{"formula": "Ca10As5ClBr4", "sg": "R-3m", "xc": "PBE", "ΔEf [eV/atom]": -1.63}
{"formula": "Ge3Se2O4", "sg": "C2", "xc": "WC", "ΔEf [eV/atom]": -0.94}
{"formula": "ordered Sn0.5Si0.5O2", "sg": "Pmmm", "xc": "MACE-MPA-0 (machine-learned potential)", "ΔEf [eV/atom]": -2.07}
{"formula": "RuCoPd2Si8", "sg": "P2/m", "xc": "r2SCAN", "remark": "doubtful: it includes the strain energy of another functional's geometry", "ΔEf [eV/atom]": -0.28}
{"formula": "Pt3Se4Te2", "sg": "P-3m1", "xc": "LDA", "remark": "doubtful: it includes the strain energy of another functional's geometry", "ΔEf [eV/atom]": -0.37}
{"formula": "K2Bi2Cr2O7", "sg": "C2/m", "xc": "PBE+U", "ΔEf [eV/atom]": -1.77}
{"formula": "Pb2Si4CGe5", "sg": "P3m1", "xc": "revPBE", "remark": "doubtful: it includes the strain energy of another functional's geometry", "ΔEf [eV/atom]": 0.43}
{"formula": "neodymium orthochromite", "sg": "Pm-3m", "xc": "r²SCAN+rVV10", "remark": "not the ground state; doubtful: it includes the strain energy of another functional's geometry", "ΔEf [eV/atom]": -3.04}
{"formula": "CdCr2Te4", "sg": "Fd-3m", "xc": "PBEsol", "ΔEf [eV/atom]": -0.19}
{"formula": "Sr2YNi3O8", "sg": "P4/mmm", "xc": "PBE+U", "ΔEf [eV/atom]": -2.13}
{"formula": "TlRbSn2I6", "sg": "P4/mmm", "xc": "PBE+D3(BJ)", "ΔEf [eV/atom]": -0.97}
{"formula": "MgSnP2C2", "sg": "Pmm2", "xc": "PBEsol", "ΔEf [eV/atom]": 0.33}
{"formula": "Hf2Si3C5", "sg": "R3m", "xc": "optB88-vdW", "ΔEf [eV/atom]": 0.34}
{"formula": "Sn2ZnS3", "sg": "P3m1", "xc": "PBE", "ΔEf [eV/atom]": -0.43}
{"formula": "TiZr2N3", "sg": "P-3m1", "xc": "PBE", "ΔEf [eV/atom]": -1.72}
{"formula": "TaV2C3", "sg": "P-6m2", "xc": "r2SCAN", "remark": "doubtful: it includes the strain energy of another functional's geometry", "ΔEf [eV/atom]": -0.50}
{"formula": "Ga4Te2SeS", "sg": "P3m1", "xc": "PBEsol+D3", "ΔEf [eV/atom]": -0.44}
{"formula": "Ni2In-type Fe2Ge", "xc": "revTPSS", "remark": "doubtful: it includes the strain energy of another functional's geometry", "ΔEf [eV/atom]": -0.13}
{"formula": "ReRh3", "sg": "P6_3/mmc", "xc": "PBEsol", "remark": "doubtful: it includes the strain energy of another functional's geometry", "ΔEf [eV/atom]": -0.08}
{"formula": "InMnH3", "sg": "R3m", "xc": "PBEsol", "ΔEf [eV/atom]": 0.20}
{"formula": "Ba2BiTaO6", "sg": "C2/m", "xc": "PBEsol", "ΔEf [eV/atom]": -2.62}
{"formula": "NaNi3GeSi", "sg": "Imm2", "xc": "PBE", "ΔEf [eV/atom]": -0.32}
{"formula": "NaMnP", "sg": "P4/nmm", "xc": "PBEsol", "ΔEf [eV/atom]": -0.46}
{"formula": "ordered Hf0.75Ti0.25O2", "sg": "P4/mmm", "xc": "r2SCAN", "ΔEf [eV/atom]": -3.53}
{"formula": "Er7Mn4C9", "sg": "C2/m", "xc": "PBE", "ΔEf [eV/atom]": -0.34}
{"formula": "TiNiSi4", "sg": "R-3m", "xc": "PBE", "remark": "doubtful: it includes the strain energy of another functional's geometry", "ΔEf [eV/atom]": -0.33}
{"formula": "IrPd3Si4", "sg": "Pm", "xc": "SevenNet-l3i5 (machine-learned potential)", "ΔEf [eV/atom]": -0.58}
{"formula": "BaCaHf2O6", "sg": "P4/mmm", "xc": "PBEsol", "ΔEf [eV/atom]": -3.34}
{"formula": "lutetium orthoniobate", "sg": "P-4m2", "xc": "r2SCAN", "ΔEf [eV/atom]": -3.22}
{"formula": "cubic barium silicide", "xc": "PET-OMat-S (machine-learned potential)", "ΔEf [eV/atom]": -0.30, "observed": "BaSi2 (Pnma): formation enthalpy -140 kJ/mol (powder, Knudsen effusion vapour pressures)"}
{"formula": "MgBeTe4", "sg": "P2_1/c", "xc": "PBE", "ΔEf [eV/atom]": -0.27}
{"formula": "Sc2AlSb3", "sg": "P-6m2", "xc": "r2SCAN", "remark": "doubtful: it includes the strain energy of another functional's geometry", "ΔEf [eV/atom]": -0.61}